At the PBEsol level, KCl shows a shear modulus (Hill average) of 9.98 GPa, a Young's modulus (Hill average) of 25.40 GPa, an elastic constant C11 of 43.60 GPa, an elastic constant C12 of 6.12 GPa and an elastic constant C44 of 6.36 GPa. Measurements on it find a shear modulus of 9.4 GPa (295 K, Voigt-Reuss-Hill average of measured elastic constants), a Young's modulus of 24 GPa (single crystal, 298 K, forged), a C11 of 40.95 GPa (adiabatic), a C12 of 6.9 GPa (295 K) and a C44 of 6.25 GPa (rocksalt).
According to PBEsol, AlSb (-3% [110] uniaxial strain) has a shear modulus (Hill average) of 29.12 GPa, a Young's modulus (Hill average) of 74.74 GPa, an energy relative to the unstrained cell of 6.843 meV/atom, a uniaxial stress, positive in tension of -2.476 GPa and a Poisson's ratio (Hill average) of 0.283. As measured, unstrained AlSb (F-43m) has a shear modulus of 32.5 GPa (isotropic average) and a Poisson's ratio of 0.268 (isotropic average of measured elastic constants). As measured, unstrained AlSb (zincblende, F-43m) has a Young's modulus of 79.4 GPa (isotropic polycrystal average).
According to PET-OMAD-S (machine-learned potential), bcc Cr (under 6 GPa) has a shear modulus (Hill average) of 100.8 GPa, a Young's modulus (Hill average) of 269.3 GPa, an elastic constant C11 of 468.1 GPa, an elastic constant C12 of 177.2 GPa, an elastic constant C44 of 78.52 GPa and a Poisson's ratio (Hill average) of 0.336. Measurements on Cr (Im-3m) at ambient pressure find a Young's modulus of 279 GPa (300 K, bulk), a C11 of 350 GPa (single crystal, 293 K) and a Poisson's ratio of 0.21 (isotropic). Measurements on Cr (bcc, Im-3m) at ambient pressure find a shear modulus of 117 GPa, a C12 of 67.8 GPa (single crystal, 298 K, adiabatic) and a C44 of 99 GPa (298 K).
At the PET-OMAD-S (machine-learned potential) level, rocksalt TiC (under 6 GPa) shows a shear modulus (Hill average) of 153.5 GPa, a Young's modulus (Hill average) of 391.4 GPa, an elastic constant C11 of 579.5 GPa, an elastic constant C12 of 145.2 GPa, an elastic constant C44 of 121.3 GPa and a Poisson's ratio (Hill average) of 0.275. As measured, TiC (Fm-3m) at ambient pressure has a shear modulus of 183 GPa (polycrystal, 298 K), a C11 of 513 GPa (single crystal, 298 K), a C12 of 110 GPa (single crystal) and a Poisson's ratio of 0.19. As measured, TiC (NaCl type, Fm-3m) at ambient pressure has a Young's modulus of 451 GPa (298 K). As measured, TiC (halite, Fm-3m) at ambient pressure has a C44 of 178 GPa (single crystal).
At the PBEsol level, ordered Sc0.5In0.5N (No. 123) ([001]–[110] shear strain: +1.8%) shows a shear modulus (Hill average) of 121.0 GPa, a Young's modulus (Hill average) of 300.9 GPa, an energy relative to the unstrained cell of 1.562 meV/atom, a shear stress of 2.343 GPa and a Poisson's ratio (Hill average) of 0.243.
According to PBEsol, galena (PbS) (Fm-3m) has a shear modulus (Hill average) of 32.08 GPa, a Young's modulus (Hill average) of 81.54 GPa, an elastic constant C11 of 144.6 GPa, an elastic constant C12 of 16.74 GPa, an elastic constant C44 of 19.44 GPa and a highest zone-centre vibration of the computed cell of 121.2 cm⁻¹. Measurements on it find a shear modulus of 33 GPa (cubic, 293 K, polycrystal average from single-crystal data), a Young's modulus of 70.2 GPa (rock salt, ultrasonic sound velocity), a C11 of 127 GPa (galena, single crystal, 298 K), a C12 of 29.8 GPa (galena, single crystal, 298 K) and a C44 of 25 GPa (single crystal).
At the PBEsol level, baddeleyite (ZrO2) shows a shear modulus (Hill average) of 90.58 GPa, a Young's modulus (Hill average) of 232.6 GPa, a Poisson's ratio (Hill average) of 0.284, a longitudinal speed of sound in a polycrystal of 7.162 km/s and a transverse speed of sound in a polycrystal of 3.933 km/s. Experiment gives it a shear modulus of 96.3 GPa (monoclinic, polycrystal, 298 K), a Young's modulus of 250 GPa (monoclinic) and a Poisson's ratio of 0.3 (monoclinic, ceramic). Experiment gives ZrO2 (phase not stated) a longitudinal speed of sound of 7020 m/s (ceramic, sample density 5.70 g/cm3) and a transverse speed of sound of 3660 m/s (ceramic, sample density 5.70 g/cm3).
At the PBEsol level, GaAlP2 (P3m1) (+2% uniaxial strain along [0001]) shows a shear modulus (Hill average) of 47.94 GPa, a Young's modulus (Hill average) of 120.0 GPa, an elastic constant C11 of 153.4 GPa, an elastic constant C12 of 53.12 GPa and an elastic constant C13 of 34.89 GPa.